* infinite-layer SrFeO2 in #123: revPBE mean density of states in a window of roughly ±0.4 eV centred on E_F 0.473 states/eV per atom, DOS spin polarization near E_F -67.04 %, maximum atom-resolved spin moment 2.881 μB; vs measured: ordered moment = 3.6 μB (for Fe, 10 K, neutron powder diffraction)
* Ta2CAl(11-20) in #166, film 4.6 angstroms in thickness: MS2 mean density of states in a window of roughly ±0.2 eV centred on E_F 0.598 states/eV per atom
* Nb4AlTe8 in F-43m, (001) surface, 11.2 Å film: revPBE computed E_gap 0.00 eV
* alpha-SnO, P_{O} defect, site fraction 1/16: LDA (remark: doubtful: it includes the strain energy of another functional's geometry) substitutional energy 5.57 eV
* Al5InSb6 in P31m, (10-10) surface, 13.1 Å film: HSE06 EA 3.79 eV
* NbWCN in #25: r²SCAN a 2.852 Å, lattice constant b 2.937 Å, lattice parameter c 5.104 Å
* RuCo2 in #164: PBEsol (remark: not the ground state) mean density of states in a window of roughly ±0.4 eV centred on E_F 1.436 states/eV per atom, DOS spin polarization near E_F -20.27 %, maximum atom-resolved spin moment 1.334 μB
* Bi2O2Se(101) in #139, film 11.1 angstroms in thickness: PBEsol surface energy per unit area 0.50 J m-2